First-principles data

[r2SCAN] stannite Cu2ZnGeSe4 [I-42m], +2% uniaxial strain along [110]: volume = 22 A^3/atom; vs experiment: unstrained Cu2ZnGeSe4 (I-42m): volume = 21.73 Å³/atom (diffraction)